Computed values

## LiPd (R-3m)
DFT (PBEsol) results
bulk modulus B0: 92 GPa

## tetragonal Cs2BaSnI6 (P4/m)
PET-OMat-S (machine-learned potential) results
bulk modulus B0: 13 GPa

## cubic Cs2NaYF6 (Fm-3m), in the unit cell of Cs2NaBiF6
DFT (PBE) results
bulk modulus B0: 24 GPa

## Na (Im-3m)
PET-OMAD-S (machine-learned potential) results
bulk modulus B0: 8 GPa
lab value: bulk modulus 6.8 GPa (experimental value quoted from Kittel's table)

## trigonal NiCl2 (P-3m1)
rev-vdW-DF2 results
bulk modulus B0: 32 GPa
lab value: NiCl2 (R-3m): bulk modulus 25.3 GPa

## Hg4S3Te (P3m1)
PET-MAD-S 1.6 (machine-learned potential) results
bulk modulus B0: 49 GPa

## cubic SnGe (F-43m)
PET-MAD-S 1.6 (machine-learned potential) results
bulk modulus B0: 49 GPa

## moncheite (PtTe2)
optB88-vdW results
bulk modulus B0: 47 GPa

## cubic CuAl2 (Fm-3m), in the unit cell of AuAl2
PET-OMAD-S (machine-learned potential) results
bulk modulus B0: 46 GPa
lab value: unstrained CuAl2 (I4/mcm): bulk modulus 117 GPa (powder, equation of state fit)

## tetragonal Zr2Tl3Al3 (P-4m2)
PET-OMAD-S (machine-learned potential) results
bulk modulus B0: 83 GPa

## tetragonal ScAlN2 (P4/mmm)
DFT-LDA results
bulk modulus B0: 241 GPa

## CoNiCu (I4mm)
MACE-MPA-0 (machine-learned potential) results
bulk modulus B0: 171 GPa